{"compound": "SrVTeO6", "space_group": "P312", "method": "r2SCAN", "modulus of elasticity in shear [GPa]": 44, "modulus of elasticity [GPa]": 117}
{"compound": "KMn15Se15I", "space_group": "Cm", "method": "HSE06", "E_form [eV per atom]": -1.03}
{"compound": "Mg7Cd(TeO4)(SO4)7", "space_group": "P1", "method": "r2SCAN0", "E_form [eV per atom]": -2.01}
{"compound": "r-TiAl2", "method": "OFR2", "volume per atom [A^3/atom]": 15.6, "measured": "TiAl2 (Cmmm): volume = 16.09 Å³/atom (diffraction)"}
{"compound": "Pd3Pb3Bi4", "space_group": "R-3", "system": "(41-50) surface", "method": "r2SCAN+rVV10", "work function Φ [eV]": 4.24}
{"compound": "Rh4Zr3Te4", "space_group": "P-43m", "method": "r2SCAN", "bulk elastic modulus [GPa]": 114}
{"compound": "SiB12C2", "space_group": "Cm", "method": "r2SCAN", "magnetic moment [μ_B/atom]": 0.00}
{"compound": "Bi2O2Te", "space_group": "I4/mmm", "method": "r2SCAN+D4", "calculated density [g cm⁻³]": 9.54, "energy relative to competing phases [meV/atom]": -20}
{"compound": "Ti2OsIr2Ge2", "space_group": "R3m", "method": "a fit to the RPA's screening (on r2SCAN's bands)", "inverse screening length μ [Å⁻¹]": 1.49}
{"compound": "BaWS4", "space_group": "Pnma", "system": "(001) surface", "method": "r2SCAN+rVV10", "surface energy γ [J/m^2]": 0.27}
{"compound": "K2PdSi5S12", "space_group": "I4/mcm", "system": "P_S", "method": "r2SCAN, against HSE06's band edges", "acceptor ionisation energy (EA − EV) [eV]": 1.30, "deepest defect level measured from the nearest band edge [eV]": 1.30}
{"compound": "Na2GaAlO4", "space_group": "I-4", "method": "r2SCAN", "magnetic moment [μ_B/atom]": 0.00}
{"compound": "CaSc2Te4", "space_group": "Pnma", "method": "HSE06", "theoretical min. direct gap [eV]": 1.11}
{"compound": "Sr10As2S7", "space_group": "P2_1/c", "method": "r2SCAN", "magnetic moment [μ_B/atom]": 0.00}
{"compound": "RbPd2", "space_group": "Cmcm", "method": "r2SCAN", "modulus of elasticity in shear [GPa]": 20, "modulus of elasticity [GPa]": 54}
{"compound": "Zr2RhB6", "space_group": "Pbam", "method": "r2SCAN", "magnetic moment [μ_B/atom]": 0.00}
{"compound": "Mg2PtO4", "space_group": "P1", "method": "r2SCAN", "calculated density [g cm⁻³]": 6.59, "energy relative to competing phases [meV/atom]": 34, "atomization energy per atom [eV per atom]": 4.89}
{"compound": "Ga2Al5IrO12", "space_group": "P-1", "method": "HSE06", "volume per atom [A^3/atom]": 9.9}
{"compound": "CaC2S2O6F6", "space_group": "R-3", "method": "r2SCAN+rVV10", "volume per atom [A^3/atom]": 14.5}
{"compound": "Ta2PdB", "space_group": "Cmcm", "method": "PBEsol", "bulk elastic modulus [GPa]": 256}
{"compound": "PbLa6O4(PO4)4", "space_group": "P-1", "method": "r2SCAN", "theoretical min. direct gap [eV]": 4.74}
{"compound": "Tl22Cu8ScMoBr48", "space_group": "P-1", "method": "r2SCAN+U+rVV10", "E_form [eV per atom]": -0.81}
{"compound": "molybdenite (MoS2)", "space_group": "P6_3/mmc", "system": "(0001) surface plane", "method": "r2SCAN+rVV10", "surface energy γ [J/m^2]": 0.18}
{"compound": "CaAs2O6", "space_group": "P-31m", "method": "r2SCAN+rVV10", "calculated density [g cm⁻³]": 4.64, "energy relative to competing phases [meV/atom]": -84, "atomization energy per atom [eV per atom]": 4.82}
{"compound": "NaBi15O8F32", "space_group": "P1", "system": "(100) surface plane", "method": "r2SCAN+rVV10", "surface energy γ [J/m^2]": 0.45}
{"compound": "BaSrSn2Se3S", "space_group": "P21", "system": "(100) surface", "method": "r2SCAN", "surface energy γ [J/m^2]": 0.20}
{"compound": "CoIr2", "space_group": "P-3m1", "method": "r2SCAN", "calculated density [g cm⁻³]": 18.49, "energy relative to competing phases [meV/atom]": 39, "atomization energy per atom [eV per atom]": 6.29, "density of states at the Fermi level [per eV per atom]": 0.97}
{"compound": "FeB-type HfSi", "space_group": "Pnma", "method": "r2SCAN", "bulk elastic modulus [GPa]": 159}
{"compound": "V5S8", "space_group": "C2/m", "method": "r2SCAN", "volume per atom [A^3/atom]": 19.2}
{"compound": "HfCoP", "space_group": "Pnma", "system": "(210) surface plane", "method": "r2SCAN", "remark": "on (210), next to Co and Hf, at a higher saddle than the lowest, with the bond at 1.98 Å", "TS energy for N2 bond scission calculated with the r2SCAN meta-GGA [eV]": 1.310}
{"compound": "Al10C3N6", "space_group": "R3m", "method": "r2SCAN", "magnetic moment [μ_B/atom]": 0.00}
{"compound": "B-Ta2O5", "system": "V_O^×, oxygen-rich environment", "method": "r2SCAN", "E_f [eV]": 6.63}